crystal; space group; case; theory; remark; theoretical minimum vertical band gap [eV]; expt.
Pb₂HfTiO₆; #99; -; PBEsol0; -; 4.810; -
ordered Hf₀.₅Ti₀.₅S₂; #119; under biaxial strain of +1% in the (100) plane; HSEsol; -; 0.964; -
BiTeCl (bismuth tellurochloride); #186; -0.75% uniaxial strain parallel to [0001]; HSEsol; -; 1.691; BiTeCl (P63mc): band gap = 0.77 eV (an absorption edge that doping may raise slightly, at 5 K, by infrared transmission, on thin flakes)
2H-tungsten diselenide; -; -1.6% uniaxial strain parallel to [11̄00]; B3PW91; -; 2.700; unstrained WSe2 (P63/mmc): smallest direct gap = 1.62 eV (300 K, piezoreflectance)
SnGeSeTe; #31; -; LDA (VWN); -; 0.491; -
ScLaBiAlO₆; #146; -; BLYP; -; 2.732; -
LiBeP; P4/nmm; +1.5% biaxial strain in the (001) plane, other dimensions held; GW (G0W0 from LDA); -; 2.439; -
LaTaO₄ (lanthanum tantalate); #65; -; SCAN; -; 3.103; -
t-zirconia; -; pressurized to 1.5 GPa; PBE; -; 4.165; ZrO2 (tetragonal, P42/nmc): smallest direct gap = 5.87 eV (film, nanostructure, 5 nm layers in Al2O3 nanolaminate, Al2O3 absorption subtracted, optical transmission and reflection)
AlB₃N₄; #44; -; GFN1-xTB (tight binding); doubtful: it relaxed to a cell whose proportions differ from the given one's by over 8%; 1.392; -
In₂GeHfO₇; #8; (001) plane strained biaxially by +3%, remaining dimensions unchanged; HSE06@PBE; -; 3.808; -
TiSi₂GeO₈; #2; pressurized to 8 GPa; GW (G0W0 from PBEsol); -; 4.009; -